First-principles data

Q: What does HSE06 hybrid DFT give for a sheet of LiO4Br?
A: The theoretical energy gap is 5.42 eV.

Task: estimate the DFT-LDA result for NiCoSrBaO5 (Pmmm) (at 6 GPa).
Answer: density of states within about 0.2 eV of the Fermi energy 0.750 states/eV per atom, spin polarisation near the Fermi level -72.22 % and largest single-site spin moment (m_max) 1.836 Bohr magnetons

Q: What does DFT (PBEsol) give for SnTiBa2O6 (P4/mmm)?
A: The density ρ is 6.659 g/cm^3, the nearest-neighbor distance averaged over all atoms is 2.166 Å, the cell parameter a is 4.068 Å, the cell length c is 8.098 Å and the average distance from the Ba site to its first coordination shell is 2.864 Å.

Q: What does DFT-LDA give for Al2CuCo2Ni (P-4m2)?
A: The density of states within about 0.4 eV of the Fermi energy is 1.106 states/eV per atom, the spin polarisation near the Fermi level is -58.20 % and the largest single-site spin moment (m_max) is 1.486 Bohr magnetons.

Task: estimate the DFT (PBE) result for Ti3VSi3Ge (Pm).
Answer: ΔE_f -0.61 eV/atom

Q: What does HSE06@PBE give for ZnIn2Se4 (I-4) (-2% biaxial strain in the (001) plane)?
A: The theoretical lowest direct band-gap energy E_dir is 1.660 eV.
Measurements on unstrained ZnIn2Se4 (thiogallate, I-4) find a smallest direct gap of 1.82 eV (300 K, optical).

Q: What does DFT (PBEsol) give for AlGaInSb3 (P3m1)?
A: The V/N is 30.8 Å³/atom.

Task: estimate the DFT (PBE) result for Fe3O5 (Amm2) (+3% shear strain between [010] and [100]).
Answer: spin polarisation near the Fermi level -37.20 %, largest single-site spin moment (m_max) 3.461 Bohr magnetons, total energy per atom referenced to zero strain 1.955 meV atom⁻¹ and shearing stress 1.917 GPa

Q: What does DFT-LDA give for InZnScO4 (R3m)?
A: The elastic stiffness constant C33 is 243.4 GPa, the elastic stiffness constant C44 is 53.86 GPa, the ν_VRH is 0.350, the speed of sound (longitudinal, polycrystalline) is 6.612 km s⁻¹, the shear sound speed (polycrystalline) is 3.174 km s⁻¹ and the Debye characteristic temperature from elastic data is 460.6 K.

Task: estimate the PET-OMAD-S (machine-learned potential) result for Au3Cu (Pm-3m) (+2% uniaxial strain along [001]).
Answer: frequency of the lowest Γ-point optical mode (negative values denote imaginary frequencies) 81.24 cm⁻¹

Q: What does DFT (PBEsol) give for Sn3TiS4Se4 (C2/m)?
A: The density of states within about 0.4 eV of the Fermi energy is 0.289 states/eV per atom.

Q: What does DFT-LDA give for PdPtFe2 (I4/mmm)?
A: The density of states within about 0.2 eV of the Fermi energy is 0.700 states/eV per atom, the mean magnitude of the group velocity on the Fermi surface is 4.123 10⁵ m/s, the spin polarisation near the Fermi level is -51.39 % and the largest single-site spin moment (m_max) is 2.902 Bohr magnetons.

Q: What does DFT (PBEsol) give for beta-VLi3O4?
A: The theoretical energy gap is 3.88 eV.
Experiment gives it an optical gap of 3.87 eV (single crystal, UV-visible transmission edge).

Task: estimate the r2SCAN+SOC result for a two-dimensional structure of In2Te3.
Answer: theoretical energy gap 0.00 eV

Q: What does PBE0 give for Hg3SSeTe (P3m1) (remark: doubtful: the k-mesh, or the interpolation on it, may be too coarse)?
A: The theoretical energy gap is 0.67 eV.

Q: What does PET-OMat-S (machine-learned potential) give for La2PtSi6 (Amm2) (-1.6% biaxial strain in the (001) plane)?
A: The V/N is 20.2 Å³/atom.